Computed values

Rb2Te3 (Cmc21)
functional: r²SCAN+rVV10
mean atomic volume: 40.3 A^3/atom
observed: Rb2Te3 (Pnma): volume = 40.83 Å³/atom (diffraction)

OsOCl₃ (P4₂/mnm, No. 136)
functional: r²SCAN+rVV10
theoretical minimum direct band gap: 0.34 eV

Pb₂GaCl₇ (P2₁/m, No. 11)
functional: r²SCAN+rVV10
ΔHf: -1.42 eV atom⁻¹

NaEuS2 (R-3m)
functional: r²SCAN+rVV10
remark: the magnetic order is undecided
largest atom-resolved magnetic moment: 6.30 μB
Js: 0.75 T
absolute DOS spin polarization at EF: 100 %
E(lowest non-FM order) − E(FM): 3 meV per magnetic atom

Ti3Ir (Pm-3m)
functional: DFT (PBE)
theoretical bandgap: 0.00 eV
observed: Ti3Ir (Pm-3n): band gap = 0 eV (a metal, no gap)

Mn3Co2NiP3 (Amm2)
functional: DFT (PBE)
net spin moment: 0.94 Bohr magnetons per atom

LaBiMn₂O₆ (R3, No. 146)
functional: DFT (PBE)
largest atom-resolved magnetic moment: 3.40 μB
Js: 0.76 T
absolute DOS spin polarization at EF: 100 %
E(lowest non-FM order) − E(FM): 34 meV per magnetic atom

Ag₃ScCl₆ (R3̄, No. 148)
functional: HSE06 hybrid DFT
theoretical minimum direct band gap: 4.33 eV

rhombohedral Sb2Te3 (R-3m)
functional: HSE06 hybrid DFT
theoretical minimum direct band gap: 0.58 eV

ordered Ba₀.₅Ca₁.₅Cu (Pm, No. 6)
functional: r2SCAN meta-GGA
mean atomic volume: 33.9 A^3/atom

HfGeTe (P4/nmm)
functional: r²SCAN+rVV10
theoretical density: 9.91 g/cm^3
decomposition energy ΔEd (compound minus competing phases): 14 meV/atom
cohesive energy of the solid: 5.18 eV atom⁻¹
total DOS at the Fermi energy: 0.12 per eV per atom
observed: density = 9.88 g/cm³ (tetragonal, X-ray density)

LiYSeS (P2₁2₁2₁, No. 19)
functional: r2SCAN meta-GGA
mean atomic volume: 22.7 A^3/atom

MgO2 (Pa-3)
functional: diffusion Monte Carlo on cohesion (with LDA's fixed nodes)
DMC cohesive energy: 4.20 eV atom⁻¹
observed: cohesive energy = 303.6 kcal/mol, or 4.388 eV per atom (single crystal, atomization enthalpy at 298.15 K)

Sr₂CuO₃ (Immm, No. 71)
functional: DFT (PBE)
mean atomic volume: 14.9 A^3/atom
observed: volume = 14.54 Å³/atom (diffraction)

Ag3Au2Ga5O10 (R3m)
functional: r2SCAN meta-GGA
theoretical bandgap: 0.00 eV

PbTaF₇ (P2₁/m, No. 11)
functional: HSE06 hybrid DFT
theoretical minimum direct band gap: 6.96 eV